Simulation summary

Q: What does r²SCAN give for Fe2Be3Ga (R-3m, rhombohedral)?
A: The V/N is 10.0 Å³/atom.

Q: What does GGA-PBE give for WCoB (Pnma)?
A: The elastic shear modulus is 195.8 GPa and the Young's modulus is 491 GPa.

Q: What does r²SCAN give for UPS (P4/nmm, tetragonal)?
A: The V/N is 20.0 Å³/atom.
When it is measured, the volume is 19.34 Å³/atom (diffraction).

Q: What does r2SCAN+rVV10 give for Eu4Cl7F (Pmn21, orthorhombic)?
A: The ΔHf is -2.99 eV per atom.

Task: estimate the r²SCAN result for Sr2Mn2BiAs3 (Pm, monoclinic).
Answer: ΔHf -0.88 eV per atom

Task: estimate the r²SCAN result for YTiGe (I4/mmm, tetragonal).
Answer: magnetic moment 0.61 μ_B/atom

Task: estimate the r2SCAN+rVV10 result for SrIn2S4 (Cmcm, orthorhombic).
Answer: volumetric mass density 4.70 g/cm³ and atomization energy per atom 4.06 eV per atom

Task: estimate the r2SCAN+rVV10 result for Sr2CrCl6 (P-1).
Answer: volumetric mass density 2.99 g/cm³ and atomization energy per atom 4.11 eV per atom

Q: What does HSE give for Y3O3BrCl2 (Pmmn, orthorhombic)?
A: The calculated bandgap energy is 6.13 eV.

Task: estimate the HSE result for Zn4ThN4 (P-3m1, trigonal).
Answer: ΔHf -0.27 eV per atom

Q: What does r²SCAN give for Ti2Fe2H (Pmma, orthorhombic)?
A: The ΔHf is -0.23 eV per atom.

Task: estimate the r2SCAN+D4 result for SiH4 (P21/c).
Answer: volumetric mass density 0.85 g/cm³ and formation energy with respect to competing phases 1 meV per atom

Task: estimate the r2SCANh result for CaMn4O8 (C2/m).
Answer: V/N 12.8 Å³/atom

Task: estimate the r²SCAN result for CsCaFe4As4 (P4/mmm).
Answer: elastic shear modulus 24 GPa and Young's modulus 61 GPa

Q: What does r²SCAN give for PmPd2Cu3 (Imm2, orthorhombic)?
A: The V/N is 16.0 Å³/atom.

Task: estimate the r2SCAN+rVV10 result for Ruddlesden–Popper Cs2PbI4.
Answer: V/N 52.8 Å³/atom